Simulation summary

According to r²SCAN, the barium tin fluoride BaSnF6 in R-3, No. 148 (+1.5% biaxial strain in the (0001) plane) has an average in-plane stress (tensile positive) of 1.424 GPa.
According to GGA-PBE, the Sc-V-Bi compound Sc3V3Bi2 in Amm2, No. 38 (at 2 GPa) (remark: doubtful) has a V/N of 19.6 Å³ per atom.
According to PBE+D3(BJ), ScB6N7 in Fmm2, No. 42 (on the lattice of AlB6N7) has a calculated band gap of 1.86 eV.
At the r²SCAN level, the gallium germanide Ga3Ge in P63/mmc, No. 194 shows a near-Fermi-level density of states (DOS, window half-width ≈ 0.2 eV) of 0.436 states/eV per atom.
According to GFN1-xTB (tight binding), Cu in Fm-3m has a V/N of 14.0 Å³ per atom. Measurements on it find a volume of 11.60 Å³/atom (diffraction).
At the MS2 level, Ca2BiNbO6 in Pmm2 (remark: doubtful) shows a CBM effective mass of 2.37 m_0.
At the GGA-PBEsol level, ordered Ga0.5Al0.5P in P-4m2, No. 115 (on the lattice of GaAlAs2) (remark: without LO-TO splitting) shows a highest optical phonon frequency at Γ of 375 cm^-1.
At the GGA-PBEsol level, the Fe-Co-Pd compound Fe3Co2Pd in P4/mmm, No. 123 shows a density of 9.167 g/cm^3, a nearest-neighbor distance averaged over all atoms of 2.462 Å, an a of 2.722 Å, a c of 9.577 Å and a mean distance d_avg of the 14 nearest atoms from the Pd site of 2.772 Å.
At the GGA-PBEsol level, AgCrSSe in R3m, No. 160 (+0.5% uniaxial strain along [0001]) shows a V/N of 18.9 Å³ per atom.
According to PET-OMAD-S (machine-learned potential), In3Ga3PSb5 in Cm, No. 8 has a formation energy from the elements of -0.11 eV atom⁻¹.
At the GGA-PBE level, the Rh-Co compound RhCo in P4/mmm, No. 123 shows a near-Fermi-level density of states (DOS, window half-width ≈ 0.4 eV) of 1.546 states/eV per atom, a spin polarization near EF of -7.74 % and a max. atomic spin moment ms of 1.367 μ_B.
According to PBE+D3(BJ), GaTaAs2Br2 in Pm, No. 6 (at 1.5 GPa) has a calculated band gap of 0.33 eV.
According to HSE, ordered Hf0.75Ti0.25O2 in Amm2, No. 38 has a calculated band gap of 4.38 eV.
According to rigid-ion Morse (force field), SnSiO4 in Pc (-1% biaxial strain in the (001) plane) (remark: doubtful: it relaxed to a cell whose proportions differ from the given one's by over 8%) has a V/N of 16.4 Å³ per atom.
At the LDA level, an atomically thin sheet of ordered In0.5Ga0.5Se (+3.2% uniaxial strain along a shortest lattice vector) (remark: doubtful) shows an ionisation energy of 5.91 eV.
According to GGA-PBE, an atomically thin sheet of Al2NCl has an ionisation energy of 5.35 eV.
At the r²SCAN level, the Li-Pd compound LiPd in P-6m2, No. 187 (+3% biaxial strain in the (10-10) plane) shows a lowest zone-center optical phonon frequency (negative if imaginary) of 150.2 cm^-1.
At the HSE06@PBE level, thortveitite-type Cd2As2O7 shows a calculated band gap of 3.51 eV.
At the GGA-PBE level, the molybdenum tin sulfide MoSn3S8 in R-3m, No. 166 shows a density of 4.080 g/cm^3, a nearest-neighbor distance averaged over all atoms of 2.511 Å, an a of 7.499 Å, a c of 17.76 Å and a mean distance d_avg of the 6 nearest atoms from the Mo site of 2.433 Å.
At the GGA-PBEsol level, rutile CrO2 in P42/mnm, No. 136 shows an a of 4.394 Å, a c of 2.890 Å, a density of 4.998 g/cm^3 and a nearest-neighbor distance averaged over all atoms of 1.884 Å. When it is measured, a = 4.422, c = 2.918 Å (tetragonal) and the density is 4.89 g/cm³ (tetragonal, 298 K).
According to HSE06@PBE, Al3As2Sb in P3m1, No. 156 (+1.5% uniaxial strain along [0001], other dimensions held) has a calculated band gap of 1.27 eV.
At the PET-OMat-S (machine-learned potential) level, the magnesium zinc cadmium telluride Mg3Zn2Cd3Te8 in Pm, No. 6 shows a lowest zone-center optical phonon frequency (negative if imaginary) of 24.18 cm^-1.
At the GGA-PBE level, the lead hafnium titanium oxide Pb2HfTiO6 in P21/c, No. 14 (remark: doubtful) shows a CBM effective mass of 0.72 m_0.
According to GGA-PBEsol, chalcopyrite CuGaSe2 in I-42d, No. 122 (at 2 GPa) has a volume change of -2.561 %.